| crystal | space group | case | experimental value | theory | remark | result |
|---|---|---|---|---|---|---|
| Ba2LaO6Sb | Fm-3m | - | - | DFT (PBE) | - | bulk modulus K 119 GPa |
| δ3-molybdenum mononitride | - | uniaxial strain ε = -2% along [0001] | unstrained MoN (P63mc): volume = 10.01 Å³/atom (diffraction) | MACE-MPA-0 (machine-learned potential) | - | cell volume per atom 10 Å³ per atom |
| Pb2ZrTiO6 | P4mm | +2.4% biaxial strain in the (001) plane, other dimensions held | - | DFT (PBEsol) | doubtful | me* 0.90 m_e |
| HfO6Zr2 | I4/mmm | pressure: 6 GPa | - | DFT (PBEsol) | - | unit-cell parameter a 3.546 Å; c-axis lattice parameter 15.04 Å; volumetric mass density 8.023 g/cm³; avg. NN distance rNN 2.168 Å; min. Zr–1NN distance 2.174 Å; distance from Zr to its farthest first-shell neighbor 2.176 Å |
| GaSe (gallium selenide) | - | two-dimensional crystal, in the unit cell of GaS | - | DFT (PBEsol) | - | ionization potential (IP) 5.7 eV |
| SSeW | P-3m1 | shear strain of +3% between the [1-100] and [11-20] directions | SSeW (P3m1): optical gap = 1.89 eV (film, 1 layer, 4 K, reflectance contrast and photoluminescence) | PBE0@PBE | - | calculated bandgap 1.8 eV |
| MnO4Si | Cmmm | +0.5% (001) biaxial strain | - | DFT (PBE) | - | unit-cell parameter a 6.194 Å; unit-cell parameter b 6.216 Å; c-axis lattice parameter 2.748 Å; volumetric mass density 4.615 g/cm³; avg. NN distance rNN 1.818 Å; min. Mn–1NN distance 1.872 Å |
| t-tellurium | - | pressure: 1.5 GPa | - | PBE+D3(BJ) | - | (V − V0)/V0 -3.796 % |
| BrClO2Sb2 | - | two-dimensional crystal, uniaxial ΔL/L0 = +4.8% along the in-plane direction orthogonal to a shortest lattice vector | - | DFT (PBEsol) | - | directionally averaged hole effective mass (harmonic mean) 0.943 m_e; σ2D (uniaxial, tensile positive) 1.552 N/m |
| GaIn5S6 | - | two-dimensional crystal | - | DFT (PBEsol) | - | calculated bandgap 1.9 eV |
| ordered W0.5Mo0.5S2 | P-6m2 | +3% (0001) biaxial strain | - | PBE+D3(BJ) | - | unit-cell parameter a 3.245 Å; c-axis lattice parameter 11.99 Å; volumetric mass density 6.197 g/cm³; avg. NN distance rNN 2.424 Å; min. Mo–1NN distance 2.421 Å; distance from Mo to its farthest first-shell neighbor 2.421 Å |
| Mo2Nb | I4/mmm | - | - | revTPSS | - | DOS near EF (about ±0.2 eV) 0.469 states/eV per atom; avg. Fermi velocity vF 7.790 10⁵ m/s |